Computed values

| compound | symmetry | system | theory | remark | formation enthalpy [eV atom⁻¹] | experiment |
|---|---|---|---|---|---|---|
| La2Ni2Sn2SiGe | Amm2 | 1 + 1 superlattice | revTPSS | doubtful: it includes the strain energy of another functional's geometry | -0.80 | - |
| monoclinic Al6N3P2As | Pm | - | WC | doubtful: it includes the strain energy of another functional's geometry | -0.84 | - |
| monoclinic Ti2TaMoCu2 | P21/m | superlattice, 2/2 stacking | DFT-HSE06 | - | -0.11 | - |
| tetragonal TiSnS4 | P-4m2 | superlattice, 2/2 stacking | DFT (LDA) | doubtful: it includes the strain energy of another functional's geometry | -0.92 | - |
| monoclinic Al2TeSSe | Cc | - | DFT-r2SCAN | - | -0.91 | - |
| hexagonal MgPtGa | P63/mmc | - | DFT (LDA) | doubtful: it includes the strain energy of another functional's geometry | -0.70 | - |
| tetragonal zirconium orthogermanate (ZrGeO4) | I41/amd | - | DFT-PBEsol | - | -2.66 | - |
| Y2NiRh | Pmma | 1 + 1 superlattice | SevenNet-0 (machine-learned potential) | - | -0.56 | - |
| ScSb | P63/mmc | - | vdW-DF-cx | doubtful: it includes the strain energy of another functional's geometry | -1.00 | ScSb (Fm-3m): formation enthalpy = -224 kJ/mol, or -1.161 eV/atom (298 K, direct synthesis calorimetry) |
| V5Cr | Cmmm | - | DFT-PBEsol | - | -0.03 | - |
| trigonal Sc2BiSb | P3m1 | superlattice, 4/4 stacking | DFT-PBEsol | - | -0.85 | - |
| rhombohedral SrNiAu2 | R3m | - | DFT-PBEsol | - | -0.31 | - |
| orthorhombic HfZrTiAlN | Pmma | superlattice, 2/2 stacking | DFT-r2SCAN | - | -1.07 | - |
| TaPt3 | P-6m2 | - | DFT-HSE06 | - | -0.42 | - |
| tetragonal Fe2Co2Al3Si | P4/mmm | superlattice, 4/4 stacking | DFT-PBEsol | - | -0.55 | - |
| W3Au | Pm-3n | - | MS1 | doubtful: it includes the strain energy of another functional's geometry | 0.27 | - |
| OsMnSn4 | I422 | - | SevenNet-0 (machine-learned potential) | - | 0.00 | - |
| monoclinic Pb3SnSeSTe2 | Pm | superlattice, 2/2 stacking | DFT-r2SCAN | - | -0.50 | - |
| orthorhombic HfZrTi2Ge8 | Pmm2 | superlattice, 1/1 stacking | DFT-PBEsol | - | -0.57 | - |
| tetragonal FeCo2Pt2Pd3 | I4mm | superlattice, 1/1 stacking | SOGGA | - | -0.03 | - |
| tetragonal Rb2CuAuC4 | P4/mmm | superlattice, 1/1 stacking | r²SCAN+D3(BJ) | doubtful: it includes the strain energy of another functional's geometry | 0.20 | - |
| orthorhombic MnV2Mo | Immm | - | DFT-r2SCAN | - | -0.03 | - |
| cubic Ti3Pb | Pm-3n | - | MACE-MPA-0 (machine-learned potential) | - | -0.08 | - |
| tetragonal In2BPBi2 | I-4m2 | - | DFT-PBEsol | - | 0.34 | - |
| orthorhombic YLuBiO2 | Cmmm | superlattice, 1/1 stacking | DFT-r2SCAN | - | -2.94 | - |
| orthorhombic Ta2AsP | Imm2 | superlattice, 1/1 stacking | PET-OMat-S (machine-learned potential) | - | -0.72 | - |
| orthorhombic IrCd4 | Ccce | - | PET-OMat-S (machine-learned potential) | - | 0.15 | - |
| Cu2AlInBr8 | C2 | 2 + 2 superlattice | DFT-r2SCAN | - | -1.01 | - |
| monoclinic U2SOTe2 | P21/m | superlattice, 2/2 stacking | DFT-r2SCAN | doubtful: the cell isn't fully relaxed | -1.92 | - |
| AgCuAlGaSe2Te2 | C2 | 1 + 1 superlattice | DFT-PBEsol | - | -0.36 | - |
| NbS | P-6m2 | - | PET-OMat-S (machine-learned potential) | - | -0.89 | - |
| tetragonal SrAu2Sn2 | P4/nmm | - | PET-MAD-S 1.6 (machine-learned potential) | - | -0.57 | - |